Calculated properties

compound	symmetry	case	method	remark	magnetization M [μB per atom]	observed
L12 MnPt₃	No. 221	(111) face, film 6.7 angstroms in thickness	DFT (LDA)	-	1.0	-
Fe1 La2 O6 Sc1	No. 148	-	DFT (PBEsol)	not the ground state; doubtful	0.5	-
Hf1 N3 Ti1 V1	No. 44	-	DFT (r2SCAN)	-	0.3	-
Heusler MnNi₂Al	-	(110) face, film 8.1 angstroms in thickness	DFT (PBEsol)	-	1.0	-
Co1 O4 Sb1	No. 119	(100) face, film 7.8 angstroms in thickness	DFT (PBE)	-	0.2	-
TiRuO4	Cmmm	-	DFT (PBE)	-	0.2	-
BiI3-type FeCl₃	-	free-standing 2D crystal, 2-layer stack	DFT (LDA)	not the ground state	1.3	-
C14 TaCo₂	No. 194	(101̄0) face, film 12.4 angstroms in thickness	r2SCAN+rVV10	-	1.0	-
beta-CsCrCl₃	-	(100) face, film 6.2 angstroms in thickness	PBEsol+U	not the ground state	0.8	-
Co1 Cu1	No. 187	(112̄0) face, film 7.4 angstroms in thickness	DFT (PBE)	-	0.8	-
V2CO2	I-4m2	sheet, 3 layers	PBE+D3(BJ)	-	0.1	-
Co	-	(0001)-oriented slab, ~12 Å thick	DFT (LDA)	-	1.6	-
Co1 W1	No. 187	(112̄0) face, film 8.1 angstroms in thickness	DFT (PBE)	-	0.4	-
As1 Li1 Mn1 O4	No. 62	-	DFT (PBE)	not the ground state	0.7	-
Br4 Co1 Ni1	No. 12	free-standing 2D crystal, 2-layer stack	DFT (PBEsol)	-	0.8	-
ordered FeSe₀.₅Te₀.₅	No. 187	-	DFT (PBE)	-	1.1	-
FeB	-	(001) film, about 7 Å thick, with P for the outermost B	DFT (PBEsol)	-	0.5	-
Fe2 Ni3	No. 12	-	DFT (PBEsol)	-	1.4	Fe0.4Ni0.6 (alloy, Fm-3m): saturation moment per atom = 1.5 μB (magnetisation)
Fe2 Ni1 Ru1	No. 123	(110) face, film 8.4 angstroms in thickness	DFT (r2SCAN)	-	2.1	-
Fe2 Mg1 O3	-	(001)-oriented slab, ≈13 Å thick, Fe → Ni substitution at the outermost Fe sites	PBE+D2	doubtful	0.4	-
Cs2 F5 H1 Mn1	No. 107	-	DFT (PBEsol)	-	0.3	-
Cu3 Ni2	-	(001)-oriented slab, around 13 Å thick, {110} surface in the parent cubic setting	DFT (PBE)	-	0.0	-
Ni1 Pd1	No. 166	(101̄0) face, film 3.8 angstroms in thickness	DFT (LDA)	-	0.6	-
L12 Ni₃Fe	No. 221	-	DFT (LDA)	-	1.2	saturation moment per atom = 1.183 μB (magnetic induction)